Simulation summary

Q: What does HSE06@PBE give for In₂Si₂O₇ (space group C2/m, monoclinic)?
A: The calculated energy gap is 4.7 eV.

Q: What does MACE-MPA-0+D3(BJ) (machine-learned potential) give for ZrSn₂S₃Se₃ (space group Cm, monoclinic)?
A: The K0 is 30 GPa.

Q: What does GGA-PBE give for L12 PtNi₃ (111) (d_slab = 8.4 Å)?
A: The electronic density of states near the Fermi level (within about 0.2 eV) is 1.701 states/eV per atom, the degree of spin polarisation around EF is -74.98 % and the largest on-site spin moment is 0.763 μB.

Q: What does r²SCAN give for N incorporated on the C sublattice (NC) (site 6 of 6) in TiSiC₂ (space group P3m1, trigonal) (substituted fraction x = 1/24) (remark: doubtful)?
A: The cell spin magnetic moment is 0.252 μB and the largest on-site spin moment is 0.028 μB.

Task: estimate the GGA-PBEsol result for Hf₄WC₅ (space group R-3m, rhombohedral).
Answer: a-axis length 3.213 Å and c-axis lattice parameter 39.42 Å

Q: What does PW91 give for Sb incorporated on the Se sublattice (SbSe) (site 1 of 4) in Cd₃Se₂Te (space group P3m1, trigonal) (with 25% antimony) (remark: doubtful)?
A: The cell spin magnetic moment is 0.168 μB and the largest on-site spin moment is 0.060 μB.

Task: estimate the GGA-PBE result for a neutral vacant Sb site (VSb) in GaBAsSb (space group R3m, rhombohedral) (28 atoms per supercell).
Answer: calculated width of the largest electronic gap close to EF 0.530 eV and calculated energy separation between the highest filled and lowest empty states 0.000 eV

Q: What does GGA-PBE give for MoN (space group P6₃/mmc, hexagonal)?
A: The volume is 10 Å^3/atom.
Measurements on MoN (P63mc) find a volume of 10.01 Å³/atom (diffraction).

Task: estimate the GGA-PBE result for TiNi (space group P4/mmm) (remark: doubtful: the cell and its end members may not have kept one structure).
Answer: mixing enthalpy (reference states: Ti and Ni, both in space group Fm-3m) -386.1 meV/atom

Task: estimate the PBE+D3(BJ) result for ordered SnS₁.₅Te₀.₅ (space group P3m1, trigonal).
Answer: a-axis length 3.742 Å and c-axis lattice parameter 12.14 Å

Q: What does GGA-PBE give for B19 TiPt (100) (space group Pmma, orthorhombic) (d_slab = 9.3 Å)?
A: The work function Φ is 4.3 eV.

Q: What does LDA give for Sb incorporated on the S sublattice (SbS) (site 4 of 4) in ZrSnS₄ (space group P3m1, trigonal) (substituted fraction x = 1/16) (remark: doubtful: the moment doesn't fit the electron count, so bands are partly filled on this k-mesh)?
A: The cell spin magnetic moment is 0.513 μB and the largest on-site spin moment is 0.095 μB.

Q: What does r²SCAN give for a neutral vacant Ti site (VTi) (6-fold site) in NaBiTi₂O₆ (space group R3, rhombohedral) (30 atoms per supercell)?
A: The calculated width of the largest electronic gap close to EF is 0.949 eV and the calculated energy separation between the highest filled and lowest empty states is 0.735 eV.
As measured, undoped Bi0.5Na0.5TiO3 (rhombohedral perovskite, R3c) has a band gap of 3.3 eV.

Q: What does MACE-MPA-0 (machine-learned potential) give for S substituting for Se (next to 4 Zn) in Cd2Zn3Se3Te2 (space group Cm) (1 in 9)?
A: The energy of substitution is 0.1 eV.

Q: What does PBE+D4 give for a sheet of InS?
A: The CBM depth below vacuum is 4.7 eV.

Q: What does PBE+D4 give for In₂GaAs₂Sb (11-20) (space group P3m1, trigonal) (d_slab = 4.3 Å) (remark: doubtful: it includes the strain energy of another functional's geometry)?
A: The γ_surf is 0.5 J/m².